Simulation summary

Within HSE06 hybrid DFT, tetragonal Ba2FO3Sc (P4/nmm) is found to have a calculated direct gap E_g,dir of 5.250 eV. trigonal BaBi2LaNi2 (P-3m1) was studied in PBEsol+DMFT, where its largest screened d-shell local moment in the paramagnetic phase equals 0.148 μ_B and its largest equal-time local magnetic moment of any d shell equals 0.944 μ_B. Within r²SCAN+SOC, tetragonal CrH5Rb2 (P4/mmm) (remark: not the ground state) is found to have a magnetic moment per atom of 0.4 μB/atom. Within r2SCAN meta-GGA, wurtzite gallium phosphide (under 1 GPa pressure) is found to have a lattice constant a of 3.828 Å, a c of 6.314 Å, a mass density of 4.174 g/cc, a nearest-neighbor distance averaged over all atoms of 2.349 Å, a shortest Ga–neighbor distance in the first coordination shell of 2.349 Å and a largest Ga–ligand distance in the first coordination shell of 2.360 Å. In experiments on GaP (P63mc), a = 3.842, c = 6.335 Å (nanostructure, synchrotron X-ray diffraction). In experiments on GaP (zincblende, F-43m) at ambient pressure, the density is 4.13 g/cm³ (300 K). Within Stillinger-Weber (force field), rhombohedral Hg4SSe2Te (R3m) is found to have a G_H of 17.25 GPa, a Young's modulus E in the Hill approximation of 46.50 GPa, a C11 of 73.59 GPa, a C12 of 39.02 GPa, a C13 of 37.74 GPa and a C33 of 82.33 GPa. tetragonal MoNV (P4/nmm) (in the NbMoN lattice) was studied in rVV10, where its N(E) within ~0.2 eV of E_F equals 0.787 states/eV per atom. tetragonal CGe3Pb4 (P-4m2) (+3% biaxial strain parallel to (001)) was studied in r2SCAN meta-GGA, where its strain along the (001) plane normal equals -3.348 %. rhombohedral Al4CoCu (R-3m) was studied in MS0, where its N(E) within ~0.2 eV of E_F equals 0.464 states/eV per atom. Within DFT (PBEsol), InHF2 (C2/m) is found to have a mass density of 3.431 g/cc, a nearest-neighbor distance averaged over all atoms of 1.547 Å and an average distance from In to its 6 nearest neighbors of 2.747 Å. Within DFT (PBEsol), cubic F3HgIn (Pm-3m) is found to have a volume of 18 Å^3/atom. monoclinic Br4ClI3Pb4 (Cm) was studied in PET-OMAD-S (machine-learned potential) (remark: doubtful: it includes the strain energy of another functional's geometry), where its ΔH_mix relative to PbBrI (P21/m) and PbBrCl (P21/m) equals 8.868 meV/atom. hexagonal InTm2 (P6_3/mmc) (under 3 GPa pressure) was studied in DFT (PBEsol) (remark: doubtful), where its magnetic moment per atom equals 0.9 μB/atom. MgCu2GeTe4 (I-42m) (at 6 GPa) was studied in optPBE-vdW, where its calculated band gap equals 0.2 eV. Within MS-B86bl, orthorhombic Al3AsP2 (Pmn2_1) is found to have a calculated band gap of 1.6 eV. Zr4CN3 (Pm) was studied in MACE-MPA-0 (machine-learned potential), where its incompressibility equals 200 GPa. Within r²SCAN-L, tetragonal Al5RhRu4 (P4/mmm) is found to have a N(E) within ~0.2 eV of E_F of 0.668 states/eV per atom.